Compound  Space group  Case  Functional  Result  experimental value
Cd₃IrO₆  P3̄1c  -  r²SCAN  bulk modulus K 121 GPa  -
ordered CdSe₀.₈S₀.₂  P3m1  -  DD-RSH-CAM with spin-orbit coupling  computed difference between the lowest direct and fundamental band gaps (E_dir − Eg) in DD-RSH-CAM 0.00 eV  -
YNi₂  Fd3̄m  compare: elements  LDA  volume in the local-density approximation 14.20 Å³/atom; energy of formation ΔEf (DFT-LDA) -0.469 eV atom⁻¹  volume = 15.43 Å³/atom (diffraction)
VAs (vanadium monoarsenide)  P6₃/mmc  -  r2SCAN+rVV10  bulk modulus K 113 GPa  -
Ru₂IrO₇  Cc  -  r2SCAN+rVV10  ρ_calc 8.07 g/cm³; ΔE vs. competing phases 32 meV atom⁻¹; cohesive energy of the solid 5.12 eV atom⁻¹; DOS at the Fermi level 0.46 per eV per atom  -
Hf2Os6B  Fm-3m  -  r²SCAN  formation enthalpy -0.28 eV atom⁻¹  -
Ga₂Sn₂O₅  C2/m  -  r2SCAN+rVV10  formation enthalpy -1.62 eV atom⁻¹  -
Sr₃ZnPb₂Sn  Imm2  -  r²SCAN  energy released on N₂ uptake 0.83 eV per molecule; first-step N₂ uptake by mass 2.2 %  -
Zr₂WN₄  P3̄c1  -  r²SCAN  ρ_calc 8.22 g/cm³; cohesive energy of the solid 6.82 eV atom⁻¹  -
LaRh  P6₃/mmc  -  r²SCAN  ρ_calc 8.07 g/cm³; cohesive energy of the solid 5.21 eV atom⁻¹; DOS at the Fermi level 0.235 per eV per atom  -
HfV6Rh  P4mm  -  r²SCAN  atomic volume 14.6 Å³/atom  -
γ-sodium aluminum dioxide  -  -  the relaxation of a second structure type (r2SCAN+rVV10)  DFT Eg(α-NaFeO₂ type) − Eg(original phase) 1.53 eV; volumetric change ΔV/V on adopting the α-NaFeO₂ structure type -24.2 %  -
Mn₂BN  P6₃/mmc  -  r²SCAN  bulk modulus K 139 GPa  -
RaTi₂Sb₂  I4/mmm  -  r²SCAN  maximum local magnetic moment 1.35 Bohr magnetons; saturation magnetisation μ_0M_s 0.00 T; modulus of the electron spin polarization P(EF) 0.00 %; lowest energy among non-FM spin configurations, referenced to FM -36 meV per magnetic atom  -
chalcopyrite lithium indium disulfide  -  -  r2SCAN+rVV10  bulk modulus K 43 GPa  -
Zn4PF5  P31m  -  r2SCAN+rVV10  atomic volume 19.1 Å³/atom  -
InMo₂N₃  R3m  -  r²SCAN  ρ_calc 8.08 g/cm³; ΔE vs. competing phases 98 meV atom⁻¹; cohesive energy of the solid 5.03 eV atom⁻¹; DOS at the Fermi level 0.22 per eV per atom  -
CdCr₂S₃  Cc  -  r²SCAN  net spin moment 1.33 μ_B/atom  -
Zr(HPO4)F2  P2  -  r²SCAN  net spin moment 0.00 μ_B/atom  -
SeO₂ (selenious anhydride)  P2₁/m  spin polarization neglected  r2SCAN+rVV10  ρ_calc 3.99 g/cm³; cohesive energy of the solid 3.49 eV atom⁻¹  SeO2 (downeyite, P42/mbc): density = 4.161 g/cm³ (X-ray)
LiSi₂N₃  P6₁  -  GW (G₀W₀@r2SCAN)  computed Eg 6.48 eV  LiSi2N3 (Cmc21): optical gap = 6.4 eV (the energy of exciton creation, at an unstated temperature, by diffuse reflectance)
CoAl₂Si  C2/m  -  r²SCAN  formation enthalpy -0.28 eV atom⁻¹  -
RuPoBr₆  Fdd2  -  r2SCAN+rVV10  ρ_calc 5.27 g/cm³; ΔE vs. competing phases 37 meV atom⁻¹; cohesive energy of the solid 2.67 eV atom⁻¹  -
BaSrAlRuO₆  F4̄3m  (1 1 0) surface  r²SCAN  surface energy per unit area 1.27 J/m2  -